{"formula": "Sc3AuGa3Ge2", "sg": "P-62m", "xc": "WC", "calculated band gap [eV]": 0.00}
{"formula": "alpha-Si₃N₄", "case": "[0001]–[112̄0] shear strain: +1.8%", "xc": "DFT-HSE06", "calculated band gap [eV]": 6.13, "expt.": "unstrained Si3N4 (P31c): optical gap = 5.6 eV (powder, diffuse reflectance edge)"}
{"formula": "HfSi₃O₈", "sg": "C2/m", "xc": "revTPSS", "hole mass (harmonic mean over directions) [m_e]": 1.487}
{"formula": "NbCu₃Al", "sg": "Cmcm", "case": "+1.5% axial strain in the [001] direction", "xc": "WC", "density of states within about 0.2 eV of the Fermi level [states/eV per atom]": 0.455}
{"formula": "Sc₄RuNi₂Zn", "sg": "R3̄m", "xc": "DFT-PBEsol", "remark": "without LO-TO splitting", "top optical phonon [cm⁻¹]": 265}
{"formula": "Co₂Ni", "sg": "C2/m", "xc": "SevenNet-0 (machine-learned potential)", "bulk modulus [GPa]": 158}
{"formula": "C10H12As2O4", "sg": "P-1", "xc": "PBEsol+D3(BJ)", "remark": "doubtful", "hole mass (harmonic mean over directions) [m_e]": 5.976}
{"formula": "Mg3HgAg2", "sg": "P4/mmm", "xc": "SevenNet-0 (machine-learned potential)", "lowest optical phonon at the zone centre (negative if imaginary) [cm⁻¹]": 45.49}
{"formula": "SrCd6ZnAg3", "sg": "Amm2", "case": "at 2 GPa", "xc": "PET-OMAD-S (machine-learned potential)", "volume [Å³ per atom]": 20.7}
{"formula": "FeB-type TiSi", "case": "[001]–[010] shear strain: +2.25%", "xc": "DFT-PBEsol", "density of states within about 0.2 eV of the Fermi level [states/eV per atom]": 0.300, "energy relative to the unstrained cell [meV/atom]": 2.270, "shear stress [GPa]": 2.220}
{"formula": "Zr₂Ti₂Au", "sg": "Cmmm", "xc": "SOGGA", "energy of formation [eV per atom]": -0.18}
{"formula": "C2N2S3", "sg": "Pnma", "xc": "rev-vdW-DF2", "calculated band gap [eV]": 2.63}
{"formula": "Nb₃TiC₂Ge₂", "sg": "P3m1", "xc": "DFT-r2SCAN", "volume [Å³ per atom]": 14.1}
{"formula": "Te", "sg": "Pm-3m", "case": "at 6 GPa", "xc": "GW (G0W0@PBEsol)", "calculated band gap [eV]": 0.00, "expt.": "Te (P3121) at ambient pressure: band gap = 0.33 eV (0 K, direct)"}
{"formula": "MgSiO₃", "sg": "P2₁/c", "case": "biaxial ε_∥ = +3%, (100) plane", "xc": "DD-PBE0", "calculated smallest direct gap [eV]": 8.418, "expt.": "unstrained MgSiO3 (enstatite, Pbca): band gap = 8.8 eV (300 K, normal-incidence specular reflectance)"}
{"formula": "Hf2SnTe6", "sg": "C2/m", "case": "on the lattice of Hf2VTe6", "xc": "AM05", "density of states within about 0.2 eV of the Fermi level [states/eV per atom]": 0.357}